Simulation summary

orthorhombic Ag₂HgGeS₂Te₂ (Fmm2, orthorhombic), (110) surface, 6.0 Å film by HSE → theoretical VBM–CBM gap 2.14 eV
rhombohedral Ta₂W₃Mo₂ (R3̄m, rhombohedral), (101̄1) surface, 11.4 Å film by MS1 → theoretical VBM–CBM gap 0.00 eV
hexagonal Nb₆FeAs₂ (P6̄2m, hexagonal), (101̄0) surface, 18.3 Å film by r²SCAN → theoretical VBM–CBM gap 0.00 eV
rhombohedral NaLiPbGeCl₆ (R3, rhombohedral) by LDA → theoretical VBM–CBM gap 3.16 eV
tetragonal Ga₈N (I4/mmm, tetragonal) by r²SCAN → theoretical VBM–CBM gap 0.00 eV
tetragonal AuGeP₂ (I4̄2d, tetragonal), (110) surface, 9.8 Å film by GGA-PBEsol → theoretical VBM–CBM gap 0.00 eV
cubic Si₃N₄ by AM05 → theoretical VBM–CBM gap 3.32 eV; vs experiment: band gap 4.8 eV (cubic spinel, powder, soft X-ray absorption and emission spectroscopy)
orthorhombic In₅P₂AsSb₂ (Imm2, orthorhombic), (100) surface, 4.4 Å film by LDA → theoretical VBM–CBM gap 1.40 eV
orthorhombic LaPS (Pnma, orthorhombic) by r²SCAN → theoretical VBM–CBM gap 0.50 eV
tetragonal In₆TeSe₂S₁₂ (I4/m, tetragonal) by HSE → theoretical VBM–CBM gap 2.38 eV
orthorhombic NbRhNi (Amm2, orthorhombic), (100) surface, 5.8 Å film by HSE → theoretical VBM–CBM gap 0.00 eV
orthorhombic V₃Ru (Cmcm, orthorhombic), (001) surface, 8.4 Å film by HSE03 → theoretical VBM–CBM gap 0.00 eV
orthorhombic Cd₃SSeTe (Imm2, orthorhombic), (100) surface, 4.4 Å film by HSE06@PBE → theoretical VBM–CBM gap 2.37 eV
Au2CuZn4 (R-3m) by BLYP → theoretical VBM–CBM gap 0.00 eV
monoclinic KLaHf₂O₆ (C2/m, monoclinic) by HSE → theoretical VBM–CBM gap 5.24 eV
cubic ScZrNi₂ (Fm3̄m, cubic), (110) surface, 8.9 Å film by GAM → theoretical VBM–CBM gap 0.00 eV
orthorhombic Sn₈C₄AsPSe₂ (Imm2, orthorhombic) by HSE12 → theoretical VBM–CBM gap 0.00 eV
tetragonal Y₃Ag₂Al (P4/mmm, tetragonal) by SCAN+rVV10 → theoretical VBM–CBM gap 0.00 eV
AlSiO₃, (101̄0) thin film, about 8 Å thick (on the ordered crystal's own axes), with Se for the outermost O by HSE → theoretical VBM–CBM gap 3.29 eV
monoclinic Sr₃Al₂Sn₄ (C2/m, monoclinic), (010) surface, 4.5 Å film by HSE → theoretical VBM–CBM gap 0.18 eV
hexagonal MgScCu₂ (P6₃/mmc, hexagonal) by r²SCAN+rVV10 → theoretical VBM–CBM gap 0.00 eV
orthorhombic Hf₃CoGe₂ (Pnma, orthorhombic) by HSEsol → theoretical VBM–CBM gap 0.00 eV
TiIrCo (P63/mmc) by HSE → theoretical VBM–CBM gap 0.00 eV
orthorhombic InFeIr₂O₇ (Imma, orthorhombic) by r²SCAN (remark: not the ground state; doubtful) → theoretical VBM–CBM gap 0.00 eV